Within PET-MAD-S 1.6 (machine-learned potential), akimotoite (magnesium metasilicate) (R-3, #148) (+1.5% uniaxial strain along [1-100]) is found to have a volume of 8.8 A^3/atom. Experiment gives unstrained MgSiO3 (R-3) a volume of 8.75 Å³/atom (diffraction).

rock salt strontium oxide (Fm-3m, #225) (+3.6% shear strain between [001] and [110]) was studied in PBEsol, where its strain-induced change in total energy equals 3.812 meV/atom and its tangential stress equals 1.973 GPa.